| compound | symmetry | system | theory | remark | result | expt. |
|---|---|---|---|---|---|---|
| MnPt₂Co | #156 | - | PET-OMat-S (machine-learned potential) | not the ground state | volume per atom 14.2 Å³/atom | - |
| ZrGeSi4N8 | Pm | - | MACE-MPA-0 (machine-learned potential) | - | volume per atom 12.0 Å³/atom | - |
| ilmenite-type ZnGeO₃ | #148 | - | rigid-ion Morse (force field) | - | G_H 88.62 GPa; polycrystalline Young's modulus (Hill) 230.4 GPa; elastic modulus C11 388.6 GPa; elastic modulus C12 150.5 GPa; elastic modulus C13 88.90 GPa; elastic modulus C33 317.7 GPa | - |
| ZnRhCrO₄ | #95 | - | PBE+U | - | volume per atom 11.1 Å³/atom | - |
| Cd₂HgF₆ | #164 | +1.5% biaxial strain in the (0001) plane | r2SCAN | - | unit-cell parameter a 3.915 Å; c 9.276 Å; density ρ 7.276 g/cm3; average distance from each atom to its closest neighbor 2.324 Å; minimum first-shell distance around Cd 2.292 Å; longest Cd–neighbour distance in the first coordination sphere 2.377 Å | - |
| ordered Al₀.₇₅In₀.₂₅N | #8 | +1.5% uniaxial strain along [010] | mBJ | - | m_e* 0.30 m_0 | - |
| BaPbSn2O6 | P4/mmm | - | PBEsol | - | formation energy from the elements -1.87 eV per atom | - |
| AuZn2Ga2 | Ccc2 | - | PBE | - | volume per atom 18.1 Å³/atom | - |
| SnPtS₄ | - | freestanding sheet, +1.2% biaxial strain in its plane | HSE06@PBE | - | ionization potential 6.75 eV | - |
| ScGe₂SbTe₅ | #156 | +1.2% biaxial strain in the (0001) plane | rev-vdW-DF2 | - | harmonic average of the effective mass of holes over crystal directions 0.128 m_0; strain energy E_s 1.995 meV atom⁻¹; mean biaxial stress (tension positive) 0.931 GPa | - |
| CsSnClI2 | Pmmm | +1% biaxial strain in the (001) plane | PBEsol | - | unit-cell parameter a 4.560 Å; unit-cell parameter b 5.488 Å; c 8.222 Å; density ρ 4.365 g/cm3; average distance from each atom to its closest neighbor 3.177 Å; minimum first-shell distance around Sn 2.744 Å | - |
| La2YAlO6 | C2/m | - | r2SCAN | - | calculated energy band gap 4.44 eV | - |
| ordered In₀.₂₅Ga₀.₂₅Al₀.₅Sb | #25 | - | PBEsol | - | bulk modulus K 50 GPa | - |
| CaS2 | I4/mmm | - | PBE0@PBE | - | calculated energy band gap 2.92 eV | - |
| ZrPtS4 | P2/m | -3% biaxial strain in the (100) plane | PBE+D3(BJ) | - | longest S–neighbour distance in the first coordination sphere 2.531 Å; out-of-plane strain ε_⊥ for the (100) orientation 2.439 % | - |
| cubic Mg₂Ge | - | on the lattice of Mg2Si | LDA | - | bulk modulus K 59 GPa | unstrained Mg2Ge (Fm-3m): bulk modulus 54.6 GPa (single crystal, from measured single-crystal elastic constants) |
| Mg2Mn2N | P4/mmm | - | PBE | not the ground state | density of states N(E) averaged over approximately E_F ± 0.2 eV 0.605 states/eV per atom; degree of spin polarisation around E_F -19.80 %; maximum atom-resolved spin moment 3.603 μ_B | - |
| ZrSiN₂O | #8 | - | HSE06 | - | calculated direct band gap 4.132 eV | - |
| Li₄Sb₃Br₃ | #8 | - | PBE | - | formation energy from the elements -0.88 eV per atom | - |
| Ti3PtSi4 | Pm | - | PBEsol | - | volume per atom 14.5 Å³/atom | - |
| NiBe3 | Pm-3m | - | PBEsol | - | volume per atom 8.3 Å³/atom | - |
| Ca₃BiCl₃ | #221 | - | PBEsol | - | volume per atom 29.9 Å³/atom | - |
| LaLuAl₂O₆ | #146 | +0.5% biaxial strain in the (0001) plane | PBE | - | unit-cell parameter a 5.359 Å; c 13.10 Å; density ρ 7.092 g/cm3; average distance from each atom to its closest neighbor 1.993 Å; minimum first-shell distance around Al 1.906 Å; longest Al–neighbour distance in the first coordination sphere 1.965 Å | - |
| ordered Sn₀.₅Si₀.₅O₂ | #46 | - | rigid-ion Morse (force field) | without LO-TO splitting | highest Γ-point phonon frequency 999 cm-1 | - |